vdW-DF-C09 gives SnZrBa$_2$O$_6$ (space group Fm$\bar{3}$m) a calculated smallest direct gap of 4.018 eV. As measured, BaZr0.5Sn0.5O3 (alloy, Pm-3m) has a band gap of 4.2 eV (UV-vis diffuse reflectance at room temperature).

GFN1-xTB (tight binding) predicts that TiSi5C6 (space group P3m1) has a calculated smallest direct gap of 0.842 eV.

RPBE predicts that beta-Si$_3$N$_4$ (space group P6$_3$/m) (shear strain of +2.25% between the [0001] and [11$\bar{2}$0] directions) has an energy relative to the unstrained cell of 1.680 meV/atom and a shear stress of 2.214 GPa.

DFT (PBEsol) predicts that brannerite-type V$_2$CdO$_6$ (remark: doubtful) has a mean electron effective mass of 1.71 m_e.

MACE-MPA-0 (machine-learned potential) gives WHfO$_5$ (space group Pmn2$_1$) (+2% (100) biaxial strain) a volume of 15.1 Å³/atom.

DFT (PBE) gives AlYO$_3$ (space group Imma) a mean electron effective mass of 0.80 m_e.

DFT (PBEsol) predicts that NbFeO$_4$ (space group Cmmm) (remark: not the ground state) has a formation energy of -2.08 eV/atom.

GW (G0W0@PBE) predicts that ordered Sn$_{0.2}$Ge$_{0.1}$Si$_{0.7}$ (space group Cm) (+2% (010) biaxial strain) has a calculated smallest direct gap of 0.876 eV.

PET-MAD-S 1.6 (machine-learned potential) predicts that ordered CdTe$_{0.25}$S$_{0.25}$Se$_{0.5}$ (space group P3m1) (+3% (0001) biaxial strain) has an energy relative to the unstrained cell of 11.80 meV/atom and a mean in-plane stress, positive in tension of 2.051 GPa.

DFT (PBE) predicts that ZrVMn (space group Imma) (-0.75% uniaxial strain along [010]) has a volume of 15.4 Å³/atom.

PET-OMat-S (machine-learned potential) predicts that BiCrO3 (space group R32) has a bulk modulus of 142 GPa.

vdW-DF-cx gives Se (space group Pm$\bar{3}$m) a volume of 22.9 Å³/atom. As measured, Se (P21/c) has a volume of 30.13 Å³/atom (diffraction).

r2SCAN meta-GGA gives VHfO$_4$ (space group P$\bar{4}$m2) a density of states within about 0.2 eV of the Fermi level of 0.201 states/eV per atom, a spin polarisation near the Fermi level of 100 % and a largest spin moment on one atom of 0.884 μB.

DFT (PBE) gives LaTiO3 (space group P-3m1) (at 5 GPa) a largest spin moment on one atom of 0.879 μB. When LaTiO3 (orthorhombic distorted perovskite, Pnma) at ambient pressure is measured, the ordered moment is 0.45 μB (for Ti).

DFT (PBEsol) predicts that Ag6TeSe5 (space group P3m1) has a density of states within about 0.4 eV of the Fermi level of 0.336 states/eV per atom.

DFT (PBEsol) gives PbGe$_{15}$ (space group P3m1) a formation energy of 0.08 eV/atom.